First-principles data

formula	symmetry	theory	result	experiment
Cu6La	Pnma	DFT (r2SCAN)	atomic volume 14.9 Å3/atom	volume = 15.47 Å³/atom (diffraction)
Ta4TiSr3O15	Pc	DFT (r2SCAN)	Ti 3d PDOS per atom integrated over occupied states 2.0; occupied Ti 3d band center relative to the valence band maximum -3.11 eV; Ta 5d PDOS per atom integrated over occupied states 2.3; occupied Ta 5d band center relative to the valence band maximum -4.01 eV; O 2p PDOS per atom integrated over occupied states 5.0; occupied O 2p band center relative to the valence band maximum -2.47 eV	-
HgBiSb	P21/m	r2SCAN+rVV10	magnitude of CQ(Sb) 74.3 MHz; position of the highest-frequency peak in the antimony NQR spectrum 20.4 MHz	-
Pb2BaCs2Se4	C2/m	r2SCAN+rVV10	Cs 5p PDOS per atom integrated over occupied states 6.0; occupied Cs 5p band center relative to the valence band maximum -8.47 eV; Ba 5p PDOS per atom integrated over occupied states 6.0; occupied Ba 5p band center relative to the valence band maximum -12.32 eV; Pb 6s PDOS per atom integrated over occupied states 1.8; occupied Pb 6s band center relative to the valence band maximum -7.42 eV	-
AmLi3P2	P-3m1	DFT (r2SCAN)	imaginary dielectric function ε2 (interband only) at 0.5 eV 7.4; imaginary dielectric function ε2 (interband only) at 0.75 eV 7.0; imaginary dielectric function ε2 (interband only) at 1 eV 4.2; imaginary dielectric function ε2 (interband only) at 1.25 eV 15; imaginary dielectric function ε2 (interband only) at 1.5 eV 6.2; imaginary dielectric function ε2 (interband only) at 2 eV 4.9	-
LaPdGa	P-62m	DFT (r2SCAN)	perceptual lightness L* 79; a* value -4; CIELAB b* 7; CIELAB chroma C* 8	-
RuNi2Li3O6	C2/m	r2SCAN+U	electron effective mass 1.70 m_e	-
Ni10SrP6	Pnma	DFT (r2SCAN)	imaginary dielectric function ε2 (interband only) at 0.5 eV 74; imaginary dielectric function ε2 (interband only) at 0.75 eV 54; imaginary dielectric function ε2 (interband only) at 1 eV 41; imaginary dielectric function ε2 (interband only) at 1.25 eV 32; imaginary dielectric function ε2 (interband only) at 1.5 eV 29; imaginary dielectric function ε2 (interband only) at 2 eV 17	-
Sr7CaPt2O12	R32	DFT (r2SCAN)	average Bader charge of Sr 1.58 e; average Bader charge of Ca 1.52 e; average Bader charge of Pt 1.40 e; average Bader charge of O -1.28 e	-
KCu2F5	Imma	r2SCAN+U	Vzz(K) 1.88 ×10²¹ V/m²; EFG asymmetry parameter η at the K site 0.90; magnitude of CQ(K) 2.74 MHz; position of the highest-frequency peak in the potassium NQR spectrum 1.54 MHz	-
MnCr5	C2/m	DFT (r2SCAN)	shortest Cr–Cr distance 2.57 Å; nearest-neighbour bond length d(Cr–Mn) 2.59 Å	-
CuPt2La	R-3m	DFT (r2SCAN)	stiffness coefficient c11 247 GPa; stiffness coefficient c12 113 GPa; stiffness coefficient c13 102 GPa; stiffness coefficient c33 227 GPa; stiffness coefficient c44 41.0 GPa; stiffness coefficient c14 5.9 GPa	-